DFT results

Crystal	Space group	Functional	Result	observed
D023 Al3Zr	I4/mmm, No. 139	PBE	formation energy per atom -0.49 eV atom⁻¹	formation enthalpy -196 kJ/mol (Knudsen effusion)
O3Se3TeW	Cmm2, No. 35	PET-OMAD-S (machine-learned potential)	cell volume per atom 26.5 A^3/atom	-